Task: estimate the r2SCAN+rVV10 result for rhombohedral ordered MgSe0.5S0.5 (R-3m).
Answer: density ρ 3.51 g/cm3, E_hull (compound itself excluded from the hull) 13 meV/atom and atomization energy per atom 3.93 eV atom⁻¹

Q: What does r2SCAN give for the (10-11) surface of BaMg2Sb2 (P-3m1)?
A: The surface energy per unit area is 0.40 J/m2.

When Cr2F5 (C2/c) is measured, the ordered moment is 2.66 μB (for Cr, 2 K, neutron powder diffraction).
Q: What does r2SCAN give for Cr2F5 (C2/c)?
A: The largest atom-resolved magnetic moment is 3.03 μB, the net magnetization is 0.00 T and the min(E_non-FM) − E_FM is -12 meV per magnetic atom.

Q: What does r2SCAN+DMFT at 600 K with a fixed double counting give for rhombohedral Nd2Fe15Co2 (R-3m) (remark: 4f levels left out; 4f moments left out)?
A: The magnetic-ion contribution to the states at the poorer edge of the DMFT gap (0 if there is no gap or a wide band sets it) is 0.00 % and the mean persistent Fe moment (DMFT) is 1.39 μB.

Task: estimate the r2SCAN+U+rVV10 result for ScV2O6 (Cm).
Answer: rigidity modulus 31 GPa and elastic modulus (E) 78 GPa

Q: What does r2SCAN+U give for monoclinic iron titanium trioxide (Cc)?
A: The computed E_g^dir is 1.77 eV.

Q: What does r2SCAN+DMFT at 600 K with a fixed double counting, paramagnetic give for orthorhombic Ti2VPt5 (Ibam)?
A: The DMFT-calculated electronic gap of the paramagnet is 0.0 eV, the DMFT mass renormalization is 1.27, the instantaneous on-site magnetic moment m_inst (DMFT) is 1.948 μB and the local magnetic moment at long times in dynamical mean-field theory is 0.58 μB.

Task: estimate the r2SCAN result for YCo2B2 (I4/mmm).
Answer: magnetic moment per atom 0.00 μ_B/atom

Task: estimate the r2SCAN result for Al2GeS (I-42d).
Answer: rigidity modulus 38 GPa and elastic modulus (E) 97 GPa

Q: What does r2SCAN give for cubic ordered In0.75Al0.25P (331) (P-43m) (remark: may be polar)?
A: The surface energy per unit area is 0.99 J/m2.

Q: What does r2SCAN+rVV10 give for trigonal GeSb4Se4 (P-3m1)?
A: The heat of formation is -0.18 eV atom⁻¹.

Q: What does r2SCAN give for monoclinic Sc3RhC4 (100) (C2/m)?
A: The surface energy per unit area is 1.79 J/m2.